Calculated properties

- Pd$_9$Fe$_2$Mg [I4/mmm]: r2SCAN a 5.499 Å, cell length c 23.21 Å, ρ$_{calc}$ 10.35 g/cm^3, mean nearest-neighbour distance 2.717 Å
- Sn$_3$Hf$_2$Se$_{10}$ [C2/m], under biaxial strain of -0.75% in the (001) plane: r2SCAN+D3(BJ) a 13.92 Å, b-axis lattice constant 3.758 Å, cell length c 14.82 Å, ρ$_{calc}$ 6.441 g/cm^3, mean nearest-neighbour distance 2.675 Å, minimum distance from Se to its nearest neighbors 2.658 Å
- In$_5$ScLu$_4$ [P4/mmm]: r2SCAN a 3.345 Å, cell length c 21.66 Å, ρ$_{calc}$ 9.040 g/cm^3, mean nearest-neighbour distance 3.196 Å
- TlCs$_2$Cl$_5$ [I4mm], uniaxially strained by +0.75% along [110]: HSE06 a 7.927 Å, cell length c 9.845 Å, ρ$_{calc}$ 3.476 g/cm^3, mean nearest-neighbour distance 2.801 Å, minimum distance from Cl to its nearest neighbors 2.455 Å, longest Cl–neighbour distance in the first coordination sphere 2.555 Å
- ordered ZrS$_{1.5}$Se$_{0.5}$ [Fmm2], under an applied pressure of 12 GPa: rVV10 a 6.043 Å, b-axis lattice constant 8.910 Å, cell length c 7.860 Å, ρ$_{calc}$ 5.613 g/cm^3, mean nearest-neighbour distance 2.511 Å, minimum distance from Se to its nearest neighbors 2.364 Å
- ordered Al$_{4.5}$In$_{1.5}$N [P-3m1]: r2SCAN a 6.097 Å, cell length c 7.541 Å, ρ$_{calc}$ 4.208 g/cm^3, mean nearest-neighbour distance 2.431 Å
- TiW$_2$S$_5$Te [Cm], under biaxial strain of +1% in the (001) plane: HSE06+D3 a 16.22 Å, b-axis lattice constant 3.279 Å, cell length c 7.430 Å, ρ$_{calc}$ 6.472 g/cm^3, mean nearest-neighbour distance 2.418 Å, minimum distance from Te to its nearest neighbors 2.718 Å
- Ga$_7$N$_2$P$_5$ [I-4m2], uniaxially strained by +2.25% along [001]: r2SCAN a 3.658 Å, cell length c 36.73 Å, ρ$_{calc}$ 4.534 g/cm^3, mean nearest-neighbour distance 2.222 Å, minimum distance from N to its nearest neighbors 2.089 Å, longest N–neighbour distance in the first coordination sphere 2.089 Å
- CdPb$_3$SeTe$_3$ [Cm], under biaxial strain of +2% in the (001) plane: r2SCAN a 15.11 Å, b-axis lattice constant 4.530 Å, cell length c 7.761 Å, ρ$_{calc}$ 7.539 g/cm^3, mean nearest-neighbour distance 3.024 Å, minimum distance from Cd to its nearest neighbors 2.779 Å
- CaMgGe [P-62m]: r2SCAN a 7.306 Å, cell length c 4.477 Å, ρ$_{calc}$ 3.298 g/cm^3, mean nearest-neighbour distance 2.896 Å, minimum distance from Mg to its nearest neighbors 2.781 Å, longest Mg–neighbour distance in the first coordination sphere 3.500 Å
- InCuIrTi [F-43m]: r2SCAN a 6.289 Å, ρ$_{calc}$ 11.18 g/cm^3, mean nearest-neighbour distance 2.723 Å, minimum distance from Cu to its nearest neighbors 2.723 Å, longest Cu–neighbour distance in the first coordination sphere 2.723 Å
- Ni$_2$Pd$_2$TiHf$_2$Sb$_4$ [Pm], under an applied pressure of 4 GPa: r2SCAN a 6.669 Å, b-axis lattice constant 4.041 Å, cell length c 7.558 Å, ρ$_{calc}$ 9.963 g/cm^3, mean nearest-neighbour distance 2.580 Å, minimum distance from Sb to its nearest neighbors 2.498 Å
- Pt$_3$Fe$_5$ [I-4m2], under an applied pressure of 6 GPa: PBEsol a 3.681 Å, cell length c 14.83 Å, ρ$_{calc}$ 14.29 g/cm^3, mean nearest-neighbour distance 2.564 Å, minimum distance from Pt to its nearest neighbors 2.555 Å, longest Pt–neighbour distance in the first coordination sphere 2.667 Å
- Hg$_3$STe$_2$ [Imm2]: PBEsol a 4.469 Å, b-axis lattice constant 13.42 Å, cell length c 6.266 Å, ρ$_{calc}$ 7.855 g/cm^3, mean nearest-neighbour distance 2.643 Å
- C$_2$H$_6$N$_{10}$O$_2$ [P-1]: HSE06+D3 a 4.712 Å, b-axis lattice constant 6.025 Å, cell length c 6.803 Å, ρ$_{calc}$ 1.856 g/cm^3, mean nearest-neighbour distance 1.208 Å, minimum distance from O to its nearest neighbors 1.303 Å; vs expt.: a = 4.75, b = 5.893, c = 6.704 Å (single crystal, 153.15 K, single-crystal X-ray diffraction, on the paper's own axes)
- tellurite (TeO$_2$): HSE06+D3 a 5.464 Å, b-axis lattice constant 5.591 Å, cell length c 12.34 Å, ρ$_{calc}$ 5.626 g/cm^3, mean nearest-neighbour distance 1.892 Å, minimum distance from Te to its nearest neighbors 1.889 Å; vs expt.: a = 5.464, b = 5.607, c = 12.035 Å (diffraction, on the paper's own axes), density 5.7514 g/cm³ (tellurite, orthorhombic, X-ray)
- D022 Pd$_3$Ta: r2SCAN a 3.895 Å, cell length c 8.004 Å, ρ$_{calc}$ 13.68 g/cm^3, mean nearest-neighbour distance 2.754 Å; vs expt.: a = 3.88, c = 7.978 Å (D022)
- MnScO$_3$ [P2$_1$/c]: r2SCAN (remark: not the ground state) a 5.045 Å, b-axis lattice constant 5.393 Å, cell length c 8.922 Å, ρ$_{calc}$ 4.709 g/cm^3, mean nearest-neighbour distance 1.947 Å, β (conventional cell) 120.8 deg; vs expt.: a = 5.053 Å (293 K, on the paper's own axes); MnScO3 (hexagonal, LuMnO3 type, P63cm): density 4.48 g/cm³ (X-ray)
- SnCr$_2$Nb$_6$ [Imm2], under biaxial strain of +3% in the (001) plane: r2SCAN a 3.343 Å, b-axis lattice constant 9.877 Å, cell length c 9.497 Å, ρ$_{calc}$ 8.262 g/cm^3, mean nearest-neighbour distance 2.724 Å, minimum distance from Nb to its nearest neighbors 2.629 Å
- Sn5STe4 [R-3m]: PBEsol a 4.375 Å, cell length c 53.21 Å, ρ$_{calc}$ 6.415 g/cm^3, mean nearest-neighbour distance 3.067 Å
- In4Al2N3Sb3 [P3m1], at 0.5 GPa: r2SCAN+rVV10 a 3.290 Å, cell length c 26.02 Å, ρ$_{calc}$ 6.268 g/cm^3, mean nearest-neighbour distance 2.316 Å, minimum distance from In to its nearest neighbors 2.087 Å, longest In–neighbour distance in the first coordination sphere 2.260 Å
- orthorhombic Cs2ZnSi [Cmcm, orthorhombic]: HSE06 a 11.65 Å, b-axis lattice constant 8.002 Å, cell length c 6.669 Å, ρ$_{calc}$ 3.837 g/cm^3, mean nearest-neighbour distance 3.081 Å, minimum distance from Cs to its nearest neighbors 3.784 Å
- AuIn$_3$Sr$_4$N$_4$ [I4mm], under biaxial strain of +0.75% in the (001) plane: r2SCAN a 5.414 Å, cell length c 16.67 Å, ρ$_{calc}$ 6.442 g/cm^3, mean nearest-neighbour distance 2.242 Å, minimum distance from Au to its nearest neighbors 2.097 Å, longest Au–neighbour distance in the first coordination sphere 2.097 Å
- NbTa$_2$N$_3$ [P-6]: r2SCAN a 5.215 Å, cell length c 2.915 Å, ρ$_{calc}$ 12.02 g/cm^3, mean nearest-neighbour distance 2.081 Å